Computed values

MgSnO2 (Imma, No. 74), +3% biaxial strain in the (001) plane, other dimensions held by rev-vdW-DF2 → calculated bandgap 1.70 eV
CoHfSi (F-43m, No. 216) by GGA-PBEsol → DOS near E_F (about ±0.2 eV) 1.445 states/eV per atom, mean magnitude of the group velocity on the Fermi surface 1.724 10⁵ m/s, spin polarisation in the vicinity of the Fermi level -24.90 %, Hill-averaged shear modulus G_H 50.16 GPa, VRH-averaged elastic modulus E 136.7 GPa, elastic stiffness coefficient c11 265.3 GPa
SnSiC2 (P6_3mc, No. 186) by GW (G0W0@PBE) → calculated bandgap 2.25 eV
AlGaSc2O6 (Cm, No. 8) by GW (G0W0@PBE) → calculated E_g (direct) 5.393 eV
SnTiPbBaO6 (Imm2, No. 44) by HSEsol → calculated bandgap 3.64 eV
NbCr3O8 (Pm) by PET-OMat-S (machine-learned potential) → atomic volume 11.8 Å^3/atom
WMo3O12 (Pm), +1.5% biaxial strain in the (001) plane by GGA-PBE → calculated bandgap 1.48 eV
zinc-blende GeC (F-43m), +1.2% uniaxial strain along [111] by PET-OMAD-S (machine-learned potential) → atomic volume 12.0 Å^3/atom
L12 AgCu3 (Pm-3m, No. 221), -1% biaxial strain in the (001) plane by EAM (force field) → strain energy 1.125 meV/atom, mean in-plane normal stress in the tension-positive convention -1.398 GPa
alpha-quartz GeO2 (P3121) by rigid-ion Morse (force field) → atomic volume 16.6 Å^3/atom [experiment: volume 13.53 Å³/atom (diffraction)]
cubic AlLaO3 (Pm-3m, No. 221) by optB86b-vdW → atomic volume 10.9 Å^3/atom [experiment: volume 11.08 Å³/atom (diffraction)]
Ni2PdPtGe4 (Pm, No. 6), -3% uniaxial strain along [001], other dimensions held by MACE-MPA-0 (machine-learned potential) → strain energy 7.034 meV/atom, uniaxial normal stress (compression negative) -5.058 GPa
Al2Zn (P-3m1, No. 164), -3% biaxial strain in the (0001) plane by GGA-PBEsol → calculated bandgap 0.00 eV
Bi2Ag4Sr (R-3m, No. 166) by SevenNet-l3i5 (machine-learned potential) → elastic stiffness coefficient c11 49.50 GPa, elastic stiffness coefficient c12 44.62 GPa, elastic stiffness coefficient c13 18.67 GPa, elastic stiffness coefficient c33 40.89 GPa, elastic stiffness coefficient c44 -15.72 GPa
SrCeO3 (P3m1), -1.5% biaxial strain in the (0001) plane by SevenNet-0 (machine-learned potential) → atomic volume 15.5 Å^3/atom
Mo4SSe7 (P3m1, No. 156), +0.5% biaxial strain in the (0001) plane by GFN1-xTB (tight binding) (remark: doubtful: it relaxed to a cell whose proportions differ from the given one's by over 8%) → direction-averaged hole mass m_h (harmonic mean) 1.399 m_e, strain energy 0.505 meV/atom, mean in-plane normal stress in the tension-positive convention 0.786 GPa